Calculated properties

Crystal  Space group  Case  Theory  Remark  Result  observed
beta-manganese pyrovanadate  C2/m  -  r2SCAN meta-GGA  -  net magnetic moment μ 0.91 μB/atom  -
SnCuO₂  -  2D sheet, uniaxial Δa/a_0 = +0.8%, with a the shortest lattice vector  DFT (PBEsol)  -  total energy per atom referenced to zero strain 0.310 meV per atom; 2D uniaxial stress σ (positive in tension) 0.476 N/m  -
LiPdCd₂  Fm3̄m  P = 5 GPa  DFT (PBEsol)  -  electronic density of states near the Fermi level (within about 0.2 eV) 0.309 states/eV per atom; avg. Fermi velocity v_F 11.16 10⁵ m/s; shear modulus (VRH average) 30.10 GPa; modulus of elasticity (Hill average) 82.93 GPa; C11 123.3 GPa; C12 107.5 GPa  -
Ba₂FeNbO₆ (barium iron niobate)  P4/mmm  -  DFT (PBEsol)  not the ground state  lattice parameter along the a axis 3.998 Å; c-axis lattice parameter 8.236 Å; density ρ 6.553 g cm⁻³; mean NN distance 2.138 Å  -
YTiSi  P4/nmm  -  DFT (PBEsol)  -  electronic density of states near the Fermi level (within about 0.2 eV) 1.065 states/eV per atom; largest on-site spin moment 0.000 μB  -
HfTa₃C₄  C2/m  -  DFT (PBEsol)  -  ΔE_f -0.79 eV atom⁻¹  -
LuMn₃Fe₄O₁₂  Immm  -  PBE+U  -  average volume per atom 10.6 Å^3/atom  -
Ti₃WSi₈  Amm2  -  DFT-LDA  doubtful: it includes the strain energy of another functional's geometry  ΔE_f -0.37 eV atom⁻¹  -
TiSi₃C₄  P3m1  -  DFT (PBEsol)  -  lattice parameter along the a axis 3.122 Å; c-axis lattice parameter 20.73 Å; density ρ 3.419 g cm⁻³; mean NN distance 1.909 Å; minimum first-shell distance around Ti 1.960 Å; longest Ti–X distance (X = first-shell neighbor) 2.069 Å  -
MnFeAs  P4/nmm  +0.5% (001) biaxial strain  DFT (PBEsol)  -  lattice parameter along the a axis 3.675 Å; c-axis lattice parameter 5.751 Å; density ρ 7.939 g cm⁻³; mean NN distance 2.368 Å; minimum first-shell distance around Fe 2.340 Å; longest Fe–X distance (X = first-shell neighbor) 2.627 Å  unstrained MnFeAs (Cu2Sb type, P4/nmm): a = 3.735, c = 6.035 Å
TaMoSe₂Te₂  P3m1  +1.2% (0001) biaxial strain  r2SCAN meta-GGA  -  electronic density of states near the Fermi level (within about 0.2 eV) 0.481 states/eV per atom  -
Fe₅Ni  C2/m  +2.4% uniaxial deformation along [010]  DFT (PBEsol)  -  lattice parameter along the a axis 8.769 Å; unit cell dimension b 2.908 Å; c-axis lattice parameter 5.518 Å; density ρ 8.410 g cm⁻³; mean NN distance 2.433 Å; minimum first-shell distance around Fe 2.431 Å  -
CsMnP  P4/nmm  alternating spin-up and spin-down (100) planes  DFT-LDA  doubtful: it includes the strain energy of another functional's geometry  ΔE vs. FM start 166.9 meV per Mn atom  -
CdMnSe₂  R3m  -  DFT (PBE)  -  largest on-site spin moment 4.234 μB  -
Hg₃S₂Se  P3m1  -  Stillinger-Weber (force field)  -  average volume per atom 26.1 Å^3/atom  -
Rb₂PdAgF₆  I4/mmm  -3% uniaxial deformation along [001]  PW91  -  average volume per atom 16.9 Å^3/atom  -
LaAlH₆  R3̄m  +1% (0001) biaxial strain  DFT-LDA  -  total energy per atom referenced to zero strain 0.999 meV per atom; avg. in-plane stress (+ = tension) 1.724 GPa  -
SrZrTe₆  -  2D sheet, in-plane strain: +1.5%, biaxial  DFT (PBE)  doubtful  electron work function 4.49 eV  -
face-centered cubic cobalt  -  -  LAK  -  K_0 184 GPa  bulk modulus = 182 GPa (300 K)
MoSi2-type HfPd₂  -  -  PET-OMAD-S (machine-learned potential)  -  average volume per atom 16.5 Å^3/atom  -
SnSSe  Cm  +2% uniaxial deformation along [010]  PBE+D3(BJ)  -  reciprocal of the direction-averaged inverse hole effective mass 0.766 m_e  -
MgZnSn2O6  R3  +2% biaxial strain in the (0001) plane  PET-OMat-S (machine-learned potential)  -  average volume per atom 12.1 Å^3/atom  -
MnFeCo₃Ni₃  P4̄m2  -  r2SCAN meta-GGA  -  electronic density of states near the Fermi level (within about 0.2 eV) 0.609 states/eV per atom; largest on-site spin moment 3.607 μB  -
L12 Pd₃Pt  -  -  revPBE  -  average volume per atom 15.5 Å^3/atom  -